DFT results

[HSE] wurtzite LiBr in P63mc, (10-10) surface, 3.6 Å film: theoretical band gap Eg = 6.37 eV [measured: bulk LiBr (rock salt, Fm-3m): band gap = 7.6 eV (mostly low-temperature values)]
[HSE12] titanium orthosilicate (TiSiO₄) in No. 113, (1 0 0) facet, 10.9 Å film: theoretical band gap Eg = 4.17 eV
[HSE] Ge₃NiPt₅ in No. 38, (0 1 0) facet, 17.3 Å film: theoretical band gap Eg = 0.00 eV
[optB88-vdW] AgAuCaIn in No. 216, (1 1 0) facet, 4.9 Å film: theoretical band gap Eg = 0.00 eV
[r²SCAN] hexagonal tantalum diboride: theoretical band gap Eg = 0.00 eV [measured: band gap = 0 eV (metallic, no gap)]
[HSE] Cd2ZnSe3 in Cmc21, (110) surface, 4.1 Å film: theoretical band gap Eg = 3.22 eV [measured: bulk Cd2ZnSe3 (alloy, P63mc): band gap = 1.99 eV (295 K, photoluminescence)]
[r²SCAN] C₅Ta₄Ti in No. 71, (0 1 0) facet, 4.4 Å film: theoretical band gap Eg = 0.00 eV
[HSE] Al₂EuGe₂ in No. 164: theoretical band gap Eg = 0.00 eV